Calculated properties

| formula | space group | system | method | remark | result | expt. |
|---|---|---|---|---|---|---|
| WTiMo₂S₈ | Pmm2 | neutral point defect Moᵢ, 24-site supercell | r²SCAN+D3(BJ) | doubtful: the cells may differ in a second way, such as a distortion that only some of them made, so their differences needn't come from the stated change | largest shift of a host atom 0.980 Å | - |
| monoclinic LaTaO₄ | - | - | TASK | - | calculated widest gap near the Fermi level 4.585 eV; calculated gap between filled and empty levels 4.585 eV | - |
| CaFeO₂Cl | C2/m | (100) surface, thickness t = 4.7 Å | r2SCAN | not the ground state | calculated band gap 0.00 eV | - |
| TaWV₂Se₈ | Imm2 | point defect Sb_V, on 1 of 4 sublattice sites | HSE06+D3(BJ) | - | net spin moment of the cell 4.004 μB; largest spin moment on one atom 1.490 μB | - |
| In₆GaN₇ | Imm2 | neutral point defect Gaᵢ, 28-site supercell | PBEsol+D3(BJ) | - | calculated gap between filled and empty levels 0.000 eV | - |
| Hf₅Mn₄Ga | P4/mmm | (110) surface, thickness t = 8.9 Å | HISS | doubtful: it includes the strain energy of another functional's geometry | surface energy 0.87 J/m² | - |
| Zr₃C | - | (11-20)-oriented film, ≈8 Å thick, Zr → Hf substitution at the outermost Zr sites | HSE06 | - | calculated band gap 0.00 eV | - |
| LuHCl | - | neutral point defect V_Cl in a sheet, 24-site supercell | HSE06 | - | calculated gap between filled and empty levels 0.000 eV | - |
| NaCl-type ScP | - | - | r2SCAN | - | lattice constant a 5.325 Å; density 3.339 g/cm³; mean distance to the nearest neighbour 2.663 Å; mean distance from P to its 6 nearest neighbours 2.663 Å | a = 5.312 Å (X-ray diffraction), density 3.28 g/cm³ (X-ray) |
| AgSn5 | Cmmm | (100) surface, 7.5 Å film | PBEsol | - | surface energy 0.46 J/m² | - |
| RhNi₃ | P6₃/mmc | (0001) surface, thickness t = 6.1 Å | PBEsol | - | net magnetic moment 0.77 μB per atom | - |
| PdNi2B | Cmcm | (001) surface, 6.6 Å film | optB88-vdW | - | density of states within about 0.2 eV of the Fermi level 0.649 states/eV per atom | - |
| CrAlF6 | P-31c | Zn substituting for Al, 1 in 6 | r²SCAN+rVV10 | - | substitution energy 6.70 eV | - |
| Cs₂SCl₄Br₂ | I4/mmm | (101) surface, thickness t = 11.9 Å | TASK | - | ionization potential 6.21 eV | - |
| Ti₃Ir₂Ge₃ | P-62m | (10-10) surface, thickness t = 12.2 Å | optB88-vdW | - | work function 4.87 eV | - |
| Sn₂Pt₂S₇Te | Cm | neutral point defect Pt_S (site 5 of 5), 24-site supercell | LDA | - | calculated widest gap near the Fermi level 0.603 eV; calculated gap between filled and empty levels 0.603 eV | - |
| CrMnFeGa | F-43m | neutral H interstitial, 32-atom cell, from the pure elements | PET-OMat-S (machine-learned potential) | - | formation energy 0.65 eV | - |
| YCu₂Ga₂ | P4/nmm | (100) surface, thickness t = 6.1 Å | r²SCAN+SOC | - | density of states within about 0.2 eV of the Fermi level 0.627 states/eV per atom | - |
| ZrTe | P-6m2 | Ta substituting for Zr, 1 in 18 | HSE06 | - | density of states within about 0.4 eV of the Fermi level 0.247 states/eV per atom | - |
| Nb₃Ge₂ | P4/mbm | - | PBEsol | - | lowest optical phonon at the zone centre (negative if imaginary) 77.73 cm⁻¹ | - |
| ordered Rb₀.₂Na₀.₈I | C2/m | (010) surface, thickness t = 6.9 Å | PBEsol | - | surface energy 0.21 J/m² | - |
| SrMg2InSn | I4mm | (100) surface, 7.0 Å film | BEEF-vdW | doubtful: it includes the strain energy of another functional's geometry | surface energy 0.79 J/m² | - |
| Ga6P2As3Sb | Pmm2 | neutral Sb-on-P antisite, 24-atom cell | r2SCAN | - | mean outward shift of the defect site's first shell of neighbours 0.181 Å; largest shift of a host atom 0.204 Å | - |
| Zr2TiS3Se3 | - | Ta substituting for Zr (next to 3 S and 3 Se) in a sheet, 1 in 6 | TM | - | net spin moment of the cell 1 μB; largest spin moment on one atom 0.186 μB | - |
| CaPS₃ | - | neutral point defect V_P in a sheet, 40-site supercell | PBEsol | - | calculated widest gap near the Fermi level 1.553 eV; calculated gap between filled and empty levels 0.385 eV | - |
| Nb₃W₄ | R-3m | (10-11) surface, thickness t = 7.7 Å | WC | doubtful: it includes the strain energy of another functional's geometry | surface energy 3.76 J/m² | - |
| ordered Ga₀.₁₂₅Al₀.₈₇₅N | Fmm2 | neutral point defect V_Al (site 2 of 4), 48-site supercell | r²SCAN+D4 | doubtful: the moment doesn't fit the electron count, so bands are partly filled on this k-mesh | calculated widest gap near the Fermi level 3.155 eV; calculated gap between filled and empty levels 0.000 eV | - |
| L12 FePd₃ | - | point defect Zn_Pd, on 1 of 24 sublattice sites | r2SCAN | - | lattice constant a 3.857 Å; mean distance from the doped site to its 12 nearest neighbours 2.711 Å; change in volume per atom -0.273 % | - |
| RbCl₂ | I4/mmm | - | SevenNet-l3i5+D3(BJ) (machine-learned potential) | - | formation energy -1.46 eV per atom | - |
| Zr₂NiZn₃ | P6₃/mmc | (10-10) surface, thickness t = 4.4 Å | r2SCAN | - | surface energy 1.65 J/m² | - |
| HfIr₅Al₄ | P4/mmm | (110) surface, thickness t = 4.2 Å | PBEsol | - | density of states within about 0.2 eV of the Fermi level 0.630 states/eV per atom | - |
| SrAgZnSi2 | I-4m2 | (100) surface, 4.3 Å film | PBEsol | - | work function 3.57 eV | - |